{"compound": "NaLaVO4", "space_group": "P4/nmm", "system": "-1.5% uniaxial deformation along [001]", "method": "HSE12", "remark": "not the ground state", "volume [Å³ per atom]": 12.6}
{"compound": "ordered Mg0.8Zn0.2Te", "space_group": "R3m", "method": "HSE06", "volume [Å³ per atom]": 32.8}
{"compound": "Ca2NI", "space_group": "P63/mmc", "method": "LDA", "volume [Å³ per atom]": 21.5}
{"compound": "MgScHf", "space_group": "I4mm", "method": "PBEsol", "volume [Å³ per atom]": 22.2}
{"compound": "LiO", "space_group": "P42/mnm", "system": "at 3 GPa", "method": "r²SCAN-L", "volume [Å³ per atom]": 9.0, "experiment": "LiO (P63/mmc) at ambient pressure: volume 8.47 Å³/atom (diffraction)"}
{"compound": "SrNb2S6", "space_group": "C2/m", "method": "SevenNet-0 (machine-learned potential)", "volume [Å³ per atom]": 26.4}
{"compound": "B5N2Sb2As", "space_group": "Cm", "method": "HISS", "volume [Å³ per atom]": 11.4}
{"compound": "RbSrCO3F", "space_group": "P-6m2", "system": "under biaxial strain of +2% in the (10-10) plane", "method": "r²SCAN", "volume [Å³ per atom]": 17.1, "experiment": "unstrained RbSrCO3F (P-6m2): volume 16.65 Å³/atom (293 K, diffraction)"}